Simulation summary

Crystal  Space group  System  Functional  Remark  Result  experiment
Pb2SnSeTe2  P-3m1  -  DFT (PBEsol)  doubtful: it includes the strain energy of another functional's geometry  heat of formation -0.37 eV per atom  -
monoclinic GeSi₂C₂Sn  No. 8  +0.5% uniaxial strain along [010]  r2SCAN meta-GGA  -  density of electronic states g(E) within roughly 0.2 eV on either side of the Fermi level 0.042 states/eV per atom; energy relative to the unstrained structure 0.213 meV per atom; uniaxial tensile stress (negative in compression) 1.041 GPa  -
4H-silicon carbide  No. 186  -1.5% biaxial strain in the (10-10) plane, other dimensions held  DFT (PBEsol)  -  average nearest-neighbor distance ⟨dNN⟩ 1.868 Å; distance from silicon to the closest atom in its first coordination shell 1.867 Å; distance from silicon to the furthest atom in its first coordination sphere 1.877 Å  -
PdPtAsI  -  two-dimensional crystal, -1% biaxial strain in its plane  DFT (PBEsol)  -  average nearest-neighbor distance ⟨dNN⟩ 2.526 Å; thickness between the outermost atoms 3.623 Å; distance from arsenic to the closest atom in its first coordination shell 2.364 Å; distance from arsenic to the furthest atom in its first coordination sphere 2.364 Å  -
trigonal ordered CdSe₀.₂₅Te₀.₇₅  No. 156  -2% biaxial strain in the (0001) plane  PET-OMAD-S (machine-learned potential)  -  energy relative to the unstrained structure 6.045 meV per atom; direction-averaged in-plane stress σip (positive for tension) -1.508 GPa  -
hexagonal yttrium monotelluride (YTe)  No. 187  -  DFT (PBEsol)  -  mean atomic volume 28.2 Å^3/atom  YTe (Fm-3m): volume = 28.57 Å³/atom (diffraction)
monoclinic ordered Ge₀.₂₅Si₀.₇₅O₂  No. 5  -0.8% uniaxial strain along [010]  DFT (PBEsol)  -  mean atomic volume 14.4 Å^3/atom  -
MoB  I41/amd  +2% uniaxial strain along [110]  DFT-LDA  -  density of electronic states g(E) within roughly 0.2 eV on either side of the Fermi level 0.343 states/eV per atom  -
monoclinic NiZnS₂  No. 12  -  PET-OMat-S (machine-learned potential)  -  heat of formation -0.37 eV per atom  -
tetragonal Ga₂S₂Te  No. 109  +3.6% biaxial strain in the (001) plane  r²SCAN+D3(BJ)  -  mean atomic volume 26.7 Å^3/atom  -
tetragonal Ba₂Ni₂OS₂F₂  No. 139  -  DFT (PBEsol)  -  mass density 5.800 g cm⁻³; average nearest-neighbor distance ⟨dNN⟩ 2.364 Å; lattice parameter a 3.994 Å; unit-cell parameter c 18.32 Å; average distance from the Ni site to its 2 nearest neighbors 1.997 Å  -
orthorhombic InGaPSb  No. 25  -2.4% biaxial strain in the (001) plane  DFT (PBE)  without LO-TO splitting  ω_max(Γ) 300 cm⁻¹  -
tetragonal La₃FeAl₂O₉  No. 123  -  DFT (PBE)  -  lattice parameter a 3.820 Å; unit-cell parameter c 11.54 Å; mass density 6.614 g cm⁻³; average nearest-neighbor distance ⟨dNN⟩ 2.066 Å  -
orthorhombic Y₃Cr₂Si₃  No. 63  -  DFT (PBE)  -  lattice parameter a 4.168 Å; lattice constant b 10.93 Å; unit-cell parameter c 13.79 Å  -
monoclinic Ti₃NiSi₄  No. 6  at 7.5 GPa  DFT (PBE)  -  DOS at EF 0.481 states/eV per atom  -
rhombohedral In₅Al₂N₅Sb₂  No. 160  -  rev-vdW-DF2  -  density of electronic states g(E) within roughly 0.4 eV on either side of the Fermi level 0.189 states/eV per atom  -